First-principles data

We ran r2SCAN meta-GGA on HfReN3 (011) (#63) and found that its work function is 4.90 eV.
We ran HSE06 hybrid DFT on CdAl4P4Se (#160) and found that its computed least direct gap is 3.09 eV.
When Sr3Y8CrF32 (#6) is calculated with r²SCAN0 (remark: the magnetic order is undecided), the magnetic moment is 0.09 μB per atom.
We ran r2SCAN meta-GGA on Pd21PtGe8Te6 (#8) and found that its magnetic moment is 0.00 μB per atom.
We ran HSE06 hybrid DFT on MoSeS (#164) and found that its computed least direct gap is 2.03 eV and its computed band gap with spin-orbit coupling is 1.21 eV. Experiment gives MoSeS (Janus 1H monolayer, P3m1) an optical gap of 1.75 eV (monolayer, 77 K, photoluminescence).
We ran derived from the filling of voids (a learned potential's choice of filling) on KFeMo2O8 (P-3m1) (element: Li) and found that its capacity on filling it with Li is 64 mAh/g.
We ran r2SCAN meta-GGA on V2MoO7 (#205) and found that its shear modulus is 37 GPa and its Young's modulus is 97 GPa.
When Ti3O2N2 (#65) is calculated with r2SCAN meta-GGA, the volume is 10.3 Å³ per atom.